DFT results

Within rigid-ion Morse (force field), Mg3ZnO4 [R-3m] (-1% biaxial strain in the (0001) plane) is found to have a volume per atom of 9.3 Å3/atom. chalcopyrite CuGaSe2 [I-42d] was studied in DFT (PBE), where its volume per atom equals 23.5 Å3/atom. When it is measured, the volume is 21.76 Å³/atom (293 K, diffraction). CdHgSSe [#160] was studied in DFT (PBEsol), where its volume per atom equals 26.8 Å3/atom. Within SevenNet-0 (machine-learned potential), ordered AlAs0.6Sb0.4 [#44] is found to have a volume per atom of 25.9 Å3/atom. Co3Pd [#164] (-1.5% strain applied along the [0001] axis) was studied in DFT (PBEsol), where its volume per atom equals 11.5 Å3/atom. Within PW91, 4H-SiC [P63mc] (started as P63mc) is found to have a volume per atom of 10.7 Å3/atom. Measurements on SiC (R3m) find a volume of 10.36 Å³/atom (diffraction). Within DFT (PBEsol), TiSiN2O [#9] is found to have a volume per atom of 14.1 Å3/atom. calcite-type ScBO3 [R-3c] (+1% biaxial strain in the (11-20) plane) was studied in DFT (PBE), where its volume per atom equals 10.4 Å3/atom. When unstrained ScBO3 (R-3c) is measured, the volume is 9.93 Å³/atom (diffraction). Within WC, rock-salt CaTe (-2% strain applied along the [001] axis) is found to have a volume per atom of 30.7 Å3/atom. When unstrained CaTe (Fm-3m) is measured, the volume is 31.93 Å³/atom (diffraction). zinc-blende PbTe [F-43m] was studied in DFT (LDA), where its volume per atom equals 45.4 Å3/atom. Measurements on PbTe (Fm-3m) find a volume of 29.18 Å³/atom (diffraction). Li2FeTe2 [#115] was studied in SevenNet-l3i5 (machine-learned potential) (remark: not the ground state), where its volume per atom equals 25.7 Å3/atom. Ga2Al2N3As [Pm] was studied in DFT (PBEsol), where its volume per atom equals 13.4 Å3/atom.